* Pb3SSe2 (C2/m), +3.6% biaxial strain in the (001) plane, other dimensions held: DFT-PBEsol (remark: doubtful: it relaxed to a cell whose proportions differ from the given one's by over 8%) calculated energy band gap 0.2 eV
* Sr$_3$HfSn$_2$O$_9$ (strontium hafnium tin oxide) (P4/mmm, #123): DFT-r2SCAN calculated energy band gap 2.7 eV
* InGaS$_3$ (indium gallium sulfide) (R3c, #161), +3% biaxial strain in the (0001) plane: DFT (LDA) calculated energy band gap 0.0 eV [lab value: unstrained InGaS3 (P61): band gap 2.73 eV (imaging spectroscopic ellipsometry)]
* cubic BAs: PW91 calculated energy band gap 1.2 eV [lab value: band gap 1.83 eV (zincblende, single crystal, UV-Vis transmission)]
* Sc$_3$BSn (Pm-3m, #221), +2% uniaxial strain along [111], other dimensions held: DFT (LDA) calculated energy band gap 0.0 eV
* Li8TiO6 (P63cm): DFT-PBE calculated energy band gap 4.2 eV
* KMgLuN2 (P-4m2), at 3 GPa: HSE06@PBE calculated energy band gap 2.4 eV
* wurtzite GaN (P63mc), +2% uniaxial strain along [0001], other dimensions held: DFT-PBE calculated energy band gap 1.7 eV [lab value: unstrained GaN (wurtzite, P63mc): band gap 3.3 eV]